Within r²SCAN, ferroelectric orthorhombic zirconium dioxide is found to have a computed band gap Eg of 4.4 eV. Measurements on ZrO2 (phase not stated) find a band gap of 5.8 eV (gate oxide).
BaSe3 (barium triselenide) (space group P-42_1m, no. 113) was studied in r2SCAN+rVV10, where its computed band gap Eg equals 1.3 eV. When it is measured, the band gap is 1.6 eV (powder, optical absorption edge).
Within OFR2, Pd3Cu (space group I4/mmm) is found to have a computed band gap Eg of 0.0 eV.
Within HSE06+D3, Ag2SnTe2S (space group Cmc2_1, no. 36) is found to have a computed band gap Eg of 0.7 eV.